DFT results

We ran PET-OMAD-S (machine-learned potential) on CaWO4 (P2/c) and found that its lattice thermal conductivity at 300 K, averaged over x, y and z is 3.688 W/(m K) and its orientation-averaged phonon thermal conductivity at 300 K for isotopically pure material is 3.698 W/(m K). Experimentally, CaWO4 (I41/a) has a thermal conductivity of 4.6 W/(m K) (single crystal).

We ran PET-OMAD-S (machine-learned potential) on Al₃PSb₂ (P3m1, No. 156) and found that its lattice thermal conductivity at 300 K, averaged over x, y and z is 18.43 W/(m K), its lattice thermal conductivity perpendicular to the c axis at 300 K is 20.45 W/(m K), its c-axis phonon thermal conductivity κ_ph at T = 300 K is 14.39 W/(m K) and its orientation-averaged phonon thermal conductivity at 300 K for isotopically pure material is 18.66 W/(m K).

When TiGeO₄ (I4̄m2, No. 119) (1/1 SL) is calculated with PBEsol (remark: doubtful: two programs disagree under PBEsol), the lattice thermal conductivity at 300 K, averaged over x, y and z is 20.04 W/(m K), the c-axis phonon thermal conductivity κ_ph at T = 300 K is 14.96 W/(m K) and the orientation-averaged phonon thermal conductivity at 300 K for isotopically pure material is 20.37 W/(m K).

When ordered Mg₀.₂₅Zn₀.₇₅O (Cmmm, No. 65) is calculated with PET-MAD-S 1.6 (machine-learned potential), the lattice thermal conductivity at 300 K, averaged over x, y and z is 9.953 W/(m K) and the orientation-averaged phonon thermal conductivity at 300 K for isotopically pure material is 10.09 W/(m K).

We ran PET-MAD-S 1.6 (machine-learned potential) on In2Ga3AlAs6 (Pmm2) and found that its lattice thermal conductivity at 300 K, averaged over x, y and z is 16.34 W/(m K) and its orientation-averaged phonon thermal conductivity at 300 K for isotopically pure material is 16.45 W/(m K).

We ran PBEsol on Si (silicon) (C2/m, No. 12) (2 GPa) (remark: doubtful: two programs disagree under PBEsol) and found that its lattice thermal conductivity at 300 K, averaged over x, y and z is 44.35 W/(m K) and its orientation-averaged phonon thermal conductivity at 300 K for isotopically pure material is 45.61 W/(m K). When Si (diamond, Fd-3m) at ambient pressure is measured, the thermal conductivity is 1.48 W/(cm K) (300 K).

When C (carbon) (Fd3̄m, No. 227) is calculated with PBEsol, the lattice thermal conductivity at 300 K, averaged over x, y and z is 2386 W/(m K) and the orientation-averaged phonon thermal conductivity at 300 K for isotopically pure material is 3301 W/(m K). When C (Fd-3m) is measured, the thermal conductivity is 2000 W/(m K) (diamond, 293 K).

We ran PBEsol on LaYO₃ (lanthanum yttrium oxide) (P3̄m1, No. 164) (2/2 SL) and found that its lattice thermal conductivity at 300 K, averaged over x, y and z is 3.037 W/(m K), its lattice thermal conductivity perpendicular to the c axis at 300 K is 3.102 W/(m K), its c-axis phonon thermal conductivity κ_ph at T = 300 K is 2.909 W/(m K) and its orientation-averaged phonon thermal conductivity at 300 K for isotopically pure material is 3.038 W/(m K).

We ran PET-MAD-S 1.6+D3(BJ) (machine-learned potential) on Mg5Zn2O7 (I4/mmm) (at 10 GPa) and found that its lattice thermal conductivity at 300 K, averaged over x, y and z is 30.99 W/(m K), its lattice thermal conductivity perpendicular to the c axis at 300 K is 36.22 W/(m K) and its orientation-averaged phonon thermal conductivity at 300 K for isotopically pure material is 32.82 W/(m K).

When BTe (R-3m) is calculated with PET-OMat-S+D3(BJ) (machine-learned potential), the lattice thermal conductivity at 300 K, averaged over x, y and z is 39.60 W/(m K), the lattice thermal conductivity perpendicular to the c axis at 300 K is 57.95 W/(m K), the c-axis phonon thermal conductivity κ_ph at T = 300 K is 2.896 W/(m K) and the orientation-averaged phonon thermal conductivity at 300 K for isotopically pure material is 55.48 W/(m K).

When LiMgTlO3 (Imm2) is calculated with r2SCAN, the lattice thermal conductivity at 300 K, averaged over x, y and z is 6.704 W/(m K) and the orientation-averaged phonon thermal conductivity at 300 K for isotopically pure material is 6.725 W/(m K).

We ran PET-MAD-S 1.6 (machine-learned potential) on Zn₂MgO₃ (I4̄m2, No. 119) (-2.25% (110) biaxial strain) and found that its lattice thermal conductivity at 300 K, averaged over x, y and z is 35.10 W/(m K), its lattice thermal conductivity perpendicular to the c axis at 300 K is 39.27 W/(m K) and its orientation-averaged phonon thermal conductivity at 300 K for isotopically pure material is 38.15 W/(m K).

We ran PET-OMat-S (machine-learned potential) on GeSi₂ (P3̄m1, No. 164) (-3% (0001) biaxial strain) and found that its lattice thermal conductivity at 300 K, averaged over x, y and z is 67.61 W/(m K), its lattice thermal conductivity perpendicular to the c axis at 300 K is 74.40 W/(m K), its c-axis phonon thermal conductivity κ_ph at T = 300 K is 54.03 W/(m K) and its orientation-averaged phonon thermal conductivity at 300 K for isotopically pure material is 77.65 W/(m K).

We ran r2SCAN on ordered Mg₀.₄Zn₀.₆O (I4̄m2, No. 119) (1.5 GPa) and found that its lattice thermal conductivity at 300 K, averaged over x, y and z is 29.24 W/(m K), its lattice thermal conductivity perpendicular to the c axis at 300 K is 34.20 W/(m K) and its orientation-averaged phonon thermal conductivity at 300 K for isotopically pure material is 31.49 W/(m K).

When AgAlSe₂ (silver aluminum selenide) (P4̄m2, No. 115) is calculated with PBEsol (remark: doubtful: two programs disagree under PBEsol), the lattice thermal conductivity at 300 K, averaged over x, y and z is 1.754 W/(m K), the lattice thermal conductivity perpendicular to the c axis at 300 K is 2.046 W/(m K) and the orientation-averaged phonon thermal conductivity at 300 K for isotopically pure material is 1.762 W/(m K).

We ran PET-MAD-S 1.6 (machine-learned potential) on ZnTlF₃ (Pm3̄m, No. 221) and found that its lattice thermal conductivity at 300 K, averaged over x, y and z is 2.136 W/(m K) and its orientation-averaged phonon thermal conductivity at 300 K for isotopically pure material is 2.145 W/(m K).

When ZrSr₆O₈ (Fm3̄m, No. 225) (4 GPa) is calculated with PET-OMat-S+D3(BJ) (machine-learned potential), the lattice thermal conductivity at 300 K, averaged over x, y and z is 7.014 W/(m K) and the orientation-averaged phonon thermal conductivity at 300 K for isotopically pure material is 7.040 W/(m K).

When tetragonal zircon bismuth vanadate is calculated with PET-MAD-S 1.6+D3(BJ) (machine-learned potential), the lattice thermal conductivity at 300 K, averaged over x, y and z is 2.223 W/(m K), the lattice thermal conductivity perpendicular to the c axis at 300 K is 1.740 W/(m K), the c-axis phonon thermal conductivity κ_ph at T = 300 K is 3.187 W/(m K) and the orientation-averaged phonon thermal conductivity at 300 K for isotopically pure material is 2.224 W/(m K). When BiVO4 (C2/c) is measured, the thermal conductivity is 1.74 W/(m K) (polycrystal, 96% dense, 295 K, laser flash diffusivity with DSC heat capacity).

When ordered Cs₀.₅Na₀.₅CdP (P3̄m1, No. 164) is calculated with PET-OMat-S (machine-learned potential), the lattice thermal conductivity at 300 K, averaged over x, y and z is 0.750 W/(m K), the lattice thermal conductivity perpendicular to the c axis at 300 K is 0.930 W/(m K), the c-axis phonon thermal conductivity κ_ph at T = 300 K is 0.390 W/(m K) and the orientation-averaged phonon thermal conductivity at 300 K for isotopically pure material is 0.752 W/(m K).

When Zn₂MgC₃N₆ (C2/m, No. 12) is calculated with PET-OMat-S (machine-learned potential), the lattice thermal conductivity at 300 K, averaged over x, y and z is 3.197 W/(m K) and the orientation-averaged phonon thermal conductivity at 300 K for isotopically pure material is 3.207 W/(m K).

We ran PET-MAD-S 1.6 (machine-learned potential) on ordered Mg₀.₅Zn₀.₅Te (P4̄m2, No. 115) (uniaxially strained by -2.4% along [001]) and found that its lattice thermal conductivity at 300 K, averaged over x, y and z is 13.63 W/(m K), its lattice thermal conductivity perpendicular to the c axis at 300 K is 14.40 W/(m K), its c-axis phonon thermal conductivity κ_ph at T = 300 K is 12.10 W/(m K) and its orientation-averaged phonon thermal conductivity at 300 K for isotopically pure material is 14.22 W/(m K).

We ran PET-MAD-S 1.6+D3(BJ) (machine-learned potential) on Ga₂ZnGeN₄ (I4̄2m, No. 121) (+1.5% (001) biaxial strain) and found that its lattice thermal conductivity at 300 K, averaged over x, y and z is 82.78 W/(m K), its lattice thermal conductivity perpendicular to the c axis at 300 K is 83.23 W/(m K), its c-axis phonon thermal conductivity κ_ph at T = 300 K is 81.88 W/(m K) and its orientation-averaged phonon thermal conductivity at 300 K for isotopically pure material is 92.03 W/(m K).

When SrO2 (C2/c) is calculated with PET-OMAD-S (machine-learned potential), the lattice thermal conductivity at 300 K, averaged over x, y and z is 5.353 W/(m K) and the orientation-averaged phonon thermal conductivity at 300 K for isotopically pure material is 5.364 W/(m K).

We ran PET-OMat-S (machine-learned potential) on 3C-aluminum nitride (uniaxially strained by +0.75% along [111]) and found that its lattice thermal conductivity at 300 K, averaged over x, y and z is 264.5 W/(m K), its lattice thermal conductivity perpendicular to the c axis at 300 K is 266.6 W/(m K), its c-axis phonon thermal conductivity κ_ph at T = 300 K is 260.3 W/(m K) and its orientation-averaged phonon thermal conductivity at 300 K for isotopically pure material is 264.9 W/(m K). In the lab, AlN (P63mc) shows a thermal conductivity of 2.5 W/(cm K) (single crystal, 300 K, grown by sublimation). In the lab, unstrained AlN (P63mc) shows a thermal conductivity of 170 W/(m K) (manufacturer's data). In the lab, unstrained AlN (phase not stated) shows a thermal conductivity of 185 W/(m K) (ceramic, sintered with 5% YF3, yttrium aluminate second phase).

We ran PET-MAD-S 1.6 (machine-learned potential) on Mg4TeS3 (P-43m) and found that its lattice thermal conductivity at 300 K, averaged over x, y and z is 17.09 W/(m K) and its orientation-averaged phonon thermal conductivity at 300 K for isotopically pure material is 18.19 W/(m K).

When zinc-blende cadmium selenide is calculated with PBEsol, the lattice thermal conductivity at 300 K, averaged over x, y and z is 9.274 W/(m K) and the orientation-averaged phonon thermal conductivity at 300 K for isotopically pure material is 9.615 W/(m K). Experiment gives CdSe (wurtzite, P63mc) a thermal conductivity of 0.09 W/(cm K) (300 K).

We ran r2SCAN on ZnMg₂N₂ (I4/mmm, No. 139) (8 GPa) and found that its lattice thermal conductivity at 300 K, averaged over x, y and z is 28.27 W/(m K), its lattice thermal conductivity perpendicular to the c axis at 300 K is 27.38 W/(m K), its c-axis phonon thermal conductivity κ_ph at T = 300 K is 30.04 W/(m K) and its orientation-averaged phonon thermal conductivity at 300 K for isotopically pure material is 30.69 W/(m K).

When ordered Cd₀.₅Hg₀.₅Se (P3m1, No. 156) (2/2 SL) is calculated with PBEsol (remark: doubtful), the lattice thermal conductivity at 300 K, averaged over x, y and z is 1.451 W/(m K) and the orientation-averaged phonon thermal conductivity at 300 K for isotopically pure material is 1.463 W/(m K).

We ran PET-MAD-S 1.6 (machine-learned potential) on chalcopyrite ZnSiAs2 (I-42d) and found that its lattice thermal conductivity at 300 K, averaged over x, y and z is 24.14 W/(m K), its lattice thermal conductivity perpendicular to the c axis at 300 K is 24.66 W/(m K), its c-axis phonon thermal conductivity κ_ph at T = 300 K is 23.09 W/(m K) and its orientation-averaged phonon thermal conductivity at 300 K for isotopically pure material is 25.18 W/(m K). Experiment gives it a thermal conductivity of 14 W/(m K) (298 K) and a thermal conductivity of 14 W/(m K) (300 K).

When 1T-hafnium diselenide (P3̄m1, No. 164) is calculated with rev-vdW-DF2, the lattice thermal conductivity at 300 K, averaged over x, y and z is 7.656 W/(m K), the lattice thermal conductivity perpendicular to the c axis at 300 K is 10.36 W/(m K) and the orientation-averaged phonon thermal conductivity at 300 K for isotopically pure material is 7.736 W/(m K).

When ZnHgSe2 (P-4m2) is calculated with PBEsol, the lattice thermal conductivity at 300 K, averaged over x, y and z is 2.450 W/(m K), the lattice thermal conductivity perpendicular to the c axis at 300 K is 2.774 W/(m K), the c-axis phonon thermal conductivity κ_ph at T = 300 K is 1.802 W/(m K) and the orientation-averaged phonon thermal conductivity at 300 K for isotopically pure material is 2.471 W/(m K).

When TlBiS₂ (thallium bismuth sulfide) (R3̄m, No. 166) (1 GPa) is calculated with PET-OMat-S (machine-learned potential) (remark: doubtful), the lattice thermal conductivity at 300 K, averaged over x, y and z is 1.141 W/(m K), the lattice thermal conductivity perpendicular to the c axis at 300 K is 1.246 W/(m K), the c-axis phonon thermal conductivity κ_ph at T = 300 K is 0.932 W/(m K) and the orientation-averaged phonon thermal conductivity at 300 K for isotopically pure material is 1.142 W/(m K). Measurements on TlBiS2 (R-3m) at ambient pressure find a thermal conductivity of 0.875 W/(m K) (300 K).